DFT results

| Compound | Space group | Case | Method | Theoretical E_gap [eV] | experiment |
|---|---|---|---|---|---|
| SnGa2Rh2 | P-3m1 | - | HISS | 0.00 | - |
| orthorhombic CuSrO2 | - | - | r²SCAN+rVV10 | 0.00 | optical gap 1.42 eV (roughly, for light polarised along the Cu–O chains, at 300 K, by optical absorption and photoreflectance, on a single crystal) |
| Ti3VCrN5 | R3m | - | HSEsol | 0.00 | - |
| WCoY2O6 | R-3 | - | vdW-DF-cx | 0.00 | - |
| NbGeC2 | P3m1 | +1% equibiaxial strain in (0001) | r²SCAN | 0.00 | - |
| SnCdPb2Se4 | P3m1 | cell parameters taken from Pb2CdZnSe4 | GGA-PBEsol | 0.35 | - |
| FeV3Nb2 | R-3m | +1.6% equibiaxial strain in (0001) | SCAN+rVV10 | 0.00 | - |
| ZnAuAgSiSe4 | I-4 | - | GW (G₀W₀@HSE06) | 1.20 | - |